First-principles data

Within r2SCAN meta-GGA, the magnesium gallium nitride Mg$_6$Ga$_2$N (Fm$\bar{3}$m) is found to have a cell volume per atom of 17.5 Å³ per atom.
Within r2SCAN+rVV10+SOC, gallium replacing germanium in Ge$_2$Si$_8$TaW$_4$ (I4/mmm) (25% Ga-doped) is found to have an average DOS within approximately ±0.4 eV of the Fermi level of 0.178 states/eV per atom.
Within OFR2, tin replacing indium in silver indium selenide (AgInSe$_2$) (R$\bar{3}$m) (1/7 substitution) is found to have an average DOS within approximately ±0.4 eV of the Fermi level of 0.268 states/eV per atom.
Within TASK, the (101) surface of PtSe (P42/m) (9.6 Å film) is found to have an electron affinity χ of 4.75 eV.
ZrTa3Al2C2 (P3m1) was studied in DFT (PBEsol), where its lowest ω$_{opt}$(Γ) (< 0 if imaginary) equals 65.08 cm⁻¹.
Within r2SCAN meta-GGA, iron replacing silicon in tetragonal silicon disulfide (6.25% Fe-doped) is found to have a net spin magnetic moment per cell of 4 Bohr magnetons and a highest spin magnetic moment among all atomic sites of 3.182 Bohr magnetons.
Within DFT (PBEsol), the (001) face of calcium metavanadate (CaV$_2$O$_6$) (C2/c) (11.1 Å thick) is found to have a surface formation energy of 0.56 J m-2.
Phosphorus replacing selenium (next to 1 Cd and 3 Hg) in Cd$_2$Hg$_2$Se$_3$Te (P3m1) (1/12 substitution) was studied in HSE06 hybrid DFT, where its substitution energy equals 1.79 eV.
Ga substituting for Zr in ZrGeO4 (I41/a) (1 in 8) was studied in DFT-LDA (remark: doubtful: it includes the strain energy of another functional's geometry), where its substitution energy equals 8.64 eV.
Within r2SCAN meta-GGA, C$_3$N$_3$Nb$_2$Zr$_4$ (C2/m) is found to have an average DOS within approximately ±0.4 eV of the Fermi level of 0.249 states/eV per atom.
the CoSSe(001) surface (P2$_1$3) (11.1 Å thick) was studied in r2SCAN meta-GGA, where its mean nearest-neighbour (NN) spacing equals 2.272 Å, its distance between the top and bottom atomic planes of the slab equals 9.984 Å and its shortest nearest-neighbor distance equals 2.203 Å.
Within HSE06 hybrid DFT, a neutral zinc monovacancy (site 5 of 6) in S$_4$SeTeZn$_6$ (Cm) (relative to the pure elements, supercell of 36 atoms) (remark: doubtful: it includes the strain energy of another functional's geometry) is found to have an E$_f$ of 4.39 eV.
Within HSE06 hybrid DFT, a (10$\bar{1}$0)-oriented slab of Ca$_3$Mg$_3$In$_2$Ga intermetallic (film thickness ~14 Å, plane indexed on the ordered lattice) (remark: doubtful) is found to have a work function φ of 3.20 eV.
Within HSE06 hybrid DFT, the (001) surface of Ir2Co (C2/m) (12.0 Å film) (remark: doubtful: it includes the strain energy of another functional's geometry) is found to have a surface formation energy of 2.59 J m-2.
Within DFT (PBEsol), the neutral lithium interstitial in Ge$_2$O$_8$SiSn (Cmmm) (relative to the pure elements, supercell of 24 atoms) is found to have an E$_f$ of 0.20 eV.
Within DFT (PBEsol), sulfur replacing oxygen (site 1 of 9) in breyite (calcium metasilicate) (P$\bar{1}$) (1/36 substitution) is found to have a substitution energy of 3.93 eV.
Within SG4, Zr$_2$AgAuZn$_4$ intermetallic (Amm2) (remark: doubtful: it includes the strain energy of another functional's geometry) is found to have a ZrAuZn$_2$–ZrAgZn$_2$ mixing energy (Cmcm endmembers as reference) of 1.979 meV per atom.
Within HISS, the (100) face of Ti$_2$NbAl$_5$ intermetallic (I4/mmm) (3.9 Å thick) is found to have a work function φ of 4.39 eV.
Within r2SCAN meta-GGA, a neutral lanthanum monovacancy (site 4 of 4) in CaLa$_9$Y$_2$ intermetallic (P4/mmm) (24 atoms per supercell) is found to have an average outward displacement of the defect's nearest neighbors of -0.073 Å and a maximum host-atom displacement Δr$_{max}$ of 0.655 Å.
the yttrium iron carbide Y$_2$FeC$_2$ (C2/m) was studied in PBEsol+DMFT, where its largest paramagnetic-state d-shell local moment at long times equals 0.571 Bohr magnetons, its maximum equal-time d-shell moment equals 1.804 Bohr magnetons and its quasi-particle mass in units of the bare band mass equals 1.640.
The (100) surface of V5W2Cr (I4/mmm) (4.2 Å film) was studied in HISS (remark: doubtful), where its average DOS within approximately ±0.2 eV of the Fermi level equals 1.116 states/eV per atom.
the cesium beryllium iodide CsBe$_2$I$_5$ (C2) was studied in HSE06 hybrid DFT, where its theoretical maximum bandgap in the neighbourhood of the Fermi energy equals 4.889 eV and its theoretical HOMO-LUMO gap equals 4.889 eV.
Within HSE06 hybrid DFT, chlorine replacing oxygen in Fr$_3$IO (P6$_3$/mmc) (1/6 substitution) is found to have a theoretical maximum bandgap in the neighbourhood of the Fermi energy of 2.169 eV and a theoretical HOMO-LUMO gap of 0.000 eV.
Within r2SCAN meta-GGA, Ge$_2$NbSb$_2$Ta (P4mm) is found to have an average DOS within approximately ±0.4 eV of the Fermi level of 0.246 states/eV per atom.
Within r2SCAN+rVV10, the SbSiV(100) surface (P4/nmm) (5.3 Å thick) is found to have a magnetization M of 0.45 μ_B/atom.
the CCrNW(11$\bar{2}$0) surface (P3m1) (8.4 Å thick) was studied in HSE06 hybrid DFT, where its average DOS within approximately ±0.2 eV of the Fermi level equals 0.160 states/eV per atom.
Within MS0, indium replacing palladium (site 3 of 4) in Nb$_2$PtPd$_9$ intermetallic (P4/mmm) (1/18 substitution) (remark: doubtful: it includes the strain energy of another functional's geometry) is found to have a substitution energy of 1.62 eV.
Ba$_5$S$_3$SeTe (Cm) was studied in r2SCAN meta-GGA, where its cell volume per atom equals 36.0 Å³ per atom.
Within HSE06 hybrid DFT, the Bi$_2$Se$_2$Te(100) surface (Immm) (12.7 Å thick) is found to have a theoretical VBM–CBM gap of 1.42 eV. In the lab, bulk Bi2Se2Te (alloy, R-3m) shows a band gap of 0.25 eV (ARPES at 10-80 K).
Au substituting for Pt in PtAg3 (Pm-3m) (1 in 8) was studied in rSCAN, where its average DOS within approximately ±0.4 eV of the Fermi level equals 0.260 states/eV per atom.
A neutral Y vacancy in YZnSbO (P4/nmm) (32-atom cell, from the pure elements) was studied in DFT (PBEsol), where its E$_f$ equals 4.61 eV.
Within MS-PBEl, V substituting for Zr (13-fold site) in Zr3AgZn2 (P4/mmm) (1 in 12) (remark: doubtful) is found to have a net spin magnetic moment per cell of 0.993 Bohr magnetons.